| crystal | space group | case | expt. | method | remark | result |
|---|---|---|---|---|---|---|
| Cd3Zn2SeTe4 | R3m | - | - | r²SCAN | - | theoretical largest E_g near the Fermi energy 0.951 eV; theoretical HOMO-LUMO gap 0.951 eV |
| Ta3Mo (1 1 0) surface | Fm-3m, No. 225 | 9.2 Å thin film | - | vdW-DF3-opt2 | doubtful: it includes the strain energy of another functional's geometry | surface energy 2.7 J m-2 |
| 2H-copper aluminum dioxide | - | titanium-for-aluminum substitution, site fraction 1/18 | - | HSE | - | theoretical HOMO-LUMO gap 2.339 eV; total spin magnetic moment of the cell 1 Bohr magnetons; largest on-site spin moment 0.753 Bohr magnetons |
| cesium tetrahydridoborate (0 0 1) surface | F-43m, No. 216 | 14.4 Å thin film | - | HSE | - | ionization potential (IP) 7.3 eV |
| PrTiGe | P4/nmm | - | a = 4.117, c = 7.872 Å (diffraction) | GGA-PBEsol | - | lattice parameter a 4.015 Å; unit-cell parameter c 7.767 Å; theoretical density 6.933 g cm⁻³; mean distance to the closest neighbouring atom 2.791 Å; separation of the closest pair of atoms 2.680 Å |
| FeAlGe (0 0 1) surface | P4/nmm, No. 129 | 10.9 Å thin film | - | HSE | - | vacuum work function 3.9 eV |
| Y8AuGe5 | I-4, No. 82 | neutral gold on the germanium site (site 1 of 2), 28-atom supercell | - | BEEF-vdW | - | DOS near E_F (about ±0.4 eV) 0.728 states/eV per atom |
| Nb3Au | P4/mmm, No. 123 | - | - | HISS | - | DOS near E_F (about ±0.2 eV) 0.688 states/eV per atom; average v_F 4.934 10⁵ m/s |
| Cs2PbF2Cl2 | I4/mmm | (100) surface, 4.9 Å film | - | MS-B86bl | - | ionization potential (IP) 5.5 eV |
| Hf3Au2CuAl3 | P-62m, No. 189 | - | - | r²SCAN | - | DOS near E_F (about ±0.2 eV) 0.325 states/eV per atom |
| Ru2Al11Pb | Imm2, No. 44 | near pair | - | HSE | doubtful: it includes the strain energy of another functional's geometry | pair association energy (negative favors association) 0.265 eV |
| LaYPo2 | P4/mmm, No. 123 | - | - | r²SCAN | doubtful: the cell and its end members may not have kept one structure | energy of mixing ΔE_mix (reference states: LaPo and YPo, both in space group Fm-3m) 28.10 meV per atom |
| ordered Sc2S2.5Se0.5 (0 1 0) surface | C2/m, No. 12 | 7.4 Å thin film | - | SevenNet-0 (machine-learned potential) | - | surface energy 0.6 J m-2 |
| CuAl2O4 | Fd-3m | Ag substituting for Cu, 1 in 4 | - | PBEsol+DMFT | - | largest screened d-shell local moment in the paramagnetic phase 0.948 Bohr magnetons; maximum equal-time d-shell moment 0.977 Bohr magnetons |
| YHBrI | P-3m1, No. 164 | 2D form, thickness of 2 layers | - | HISS+SOC | - | theoretical band gap 4.3 eV |
| Ag3ZnIn3 (0001) surface | P63/mmc, No. 194 | 11.1 Å thin film | - | GGA-PBEsol | - | DOS near E_F (about ±0.2 eV) 0.399 states/eV per atom |
| NbMo (1 1 0) surface | Pm-3m, No. 221 | 9.0 Å thin film | - | GGA-PBEsol | - | vacuum work function 4.5 eV |
| MgIn8 | - | (001) film, about 10 Å thick, with Cd for the outermost In | - | GAM | doubtful | DOS near E_F (about ±0.2 eV) 0.551 states/eV per atom |
| ZrV3C4 | R-3m, No. 166 | - | - | GGA-PBEsol | - | volume per atom 10 Å^3/atom |
| MgCo3Al2 | - | (110) film, about 8 Å thick, with Tl for the outermost Al | - | HSE | - | theoretical band gap 0.0 eV |
| CsRbHgF6 | P3m1, No. 156 | neutral fluorine self-interstitial, 27-atom supercell | - | r2SCAN+D4 | doubtful: the cells may differ in a second way, such as a distortion that only some of them made, so their differences needn't come from the stated change | DOS near E_F (about ±0.4 eV) 0.474 states/eV per atom |
| Ba2Ag2AsSb | P-6m2 | (11-20) surface, 9.4 Å film | - | DFT-LDA | doubtful: it includes the strain energy of another functional's geometry | surface energy 0.8 J m-2 |
| Sb2SeTe2 | P21/m, No. 11 | neutral vacant antimony site (next to 1 Se and 5 Te), 40-atom simulation cell, with respect to the elemental phases | - | OFR2 | doubtful: it includes the strain energy of another functional's geometry | formation energy E_f 1.4 eV |
| Cr | Pm-3n | Pd substituting for Cr (12-fold site), 1 in 32 | - | optB86b-vdW | - | DOS near E_F (about ±0.4 eV) 0.924 states/eV per atom |
| NaCl-type scandium monosulphide | - | bismuth-for-scandium substitution, site fraction 1/27 | - | PET-OMat-S (machine-learned potential) | - | substitution energy E_sub 4.8 eV |
| tetragonal germanium monophosphide | I4mm, No. 107 | neutral vacant germanium site, 32-atom supercell | - | HSE | - | DOS near E_F (about ±0.4 eV) 0.214 states/eV per atom |
| MgCoGa2 | - | (010) slab, slab thickness of about 7 Å, indexed in the ordered cell, Ga atoms nearest the surface replaced with In | - | HSE | doubtful: this k-mesh is coarse for a metal | vacuum work function 4.2 eV |
| β-trilithium tantalate | - | rhenium-for-tantalum substitution, site fraction 1/4 | - | GGA-PBEsol | - | substitution energy E_sub 5.8 eV |
| NbW2S3Se3 | P3m1, No. 156 | antimony-for-niobium substitution, site fraction 1/4 | - | r2SCAN+D3(BJ) | - | substitution energy E_sub 4.8 eV |
| ZrTi3Zn8 | P3m1 | neutral Ti vacancy (next to 3 Ti, 12 Zn and 1 Zr), 36-atom cell, from the pure elements | - | r2SCAN+D3(BJ)-ATM | - | formation energy E_f 2.7 eV |
| perovskite-type cadmium metagermanate | - | bismuth-for-germanium substitution, site fraction 1/8 | - | DFT-LDA | doubtful: it includes the strain energy of another functional's geometry | substitution energy E_sub 3.4 eV |
| RuCo2Ni2RhAl6 | Pmm2, No. 25 | - | - | TM | - | DOS near E_F (about ±0.4 eV) 0.355 states/eV per atom; degree of spin polarisation around E_F 8.39 %; largest on-site spin moment 0.746 Bohr magnetons |